Computed values

NaScAs2O7 [C2], +1% biaxial strain in the (001) plane by HSE06 -> calculated minimum vertical band gap 5.773 eV, E(ε) − E(0) 0.925 meV/atom, direction-averaged in-plane stress σ<sub>ip</sub> (positive for tension) 1.333 GPa
TiPt<sub>2</sub>S<sub>3</sub>Se<sub>3</sub> [P3m1, trigonal], -1.6% biaxial strain in the (0001) plane by r2SCAN+D3(BJ) -> calculated minimum vertical band gap 0.442 eV
CsPdO6Br [P312], +1.5% biaxial strain in the (11-20) plane by HSE06 -> calculated minimum vertical band gap 3.209 eV, E(ε) − E(0) 2.054 meV/atom, direction-averaged in-plane stress σ<sub>ip</sub> (positive for tension) 1.561 GPa
Cs<sub>2</sub>H<sub>4</sub>AsPO<sub>8</sub> [C2, monoclinic] by PBEsol -> calculated minimum vertical band gap 4.466 eV
Bi<sub>2</sub>CN<sub>2</sub>O<sub>2</sub> [P-3m1, trigonal] by HSE06 -> calculated minimum vertical band gap 3.300 eV, orientationally averaged effective hole mass (harmonic average) 0.950 m0, median of the optical transition energies 6.505 eV
NaAlSiSe4 [I-4], on the lattice of AgAlSiSe4 by DSH+SOC -> calculated minimum vertical band gap 4.410 eV
CsAgO [I4/mmm] by CAM-B3LYP -> calculated minimum vertical band gap 5.618 eV, Voigt–Reuss–Hill shear modulus 8.55 GPa, Young's modulus (Voigt–Reuss–Hill average) 22.90 GPa, c<sub>11</sub> 39.12 GPa, c<sub>12</sub> 16.35 GPa, c<sub>13</sub> 15.91 GPa
LaYO3 [R-3] by DD-PBE0 -> calculated minimum vertical band gap 6.652 eV
Pb4SnSTe4 [I4/mmm], -2.4% uniaxial strain along [001] by rSCAN -> calculated minimum vertical band gap 0.447 eV
Mg<sub>2</sub>SiO<sub>4</sub> [P-3m1, trigonal], -2.4% biaxial strain in the (0001) plane by r²SCAN -> calculated minimum vertical band gap 5.845 eV [experiment: unstrained Mg2SiO4 (forsterite, Pnma): band gap 8.7 eV (300 K, normal-incidence specular reflectance)]
Na<sub>2</sub>ScH<sub>5</sub> [P4/mmm, tetragonal] by r2SCAN0 -> calculated minimum vertical band gap 3.774 eV
IrN2 [P21/c], -0.5% uniaxial strain along [010] by PBEsol -> calculated minimum vertical band gap 0.922 eV
Ba<sub>2</sub>LaTaO<sub>6</sub> [C2/m, monoclinic] by HSE06 -> calculated minimum vertical band gap 5.207 eV
RhTeCl [C2/m, monoclinic] by GW (G0W0 from HSE06) -> calculated minimum vertical band gap 1.853 eV [experiment: band gap 0.7 eV (295 K, transmission EELS excitation onset)]
CaZnTeSO<sub>8</sub> [P3m1, trigonal] by DD-r2SCANH -> calculated minimum vertical band gap 6.076 eV
C4H12F4O2S2Sn2 [P-1], at 4.5 GPa by PBEsol0 -> calculated minimum vertical band gap 5.756 eV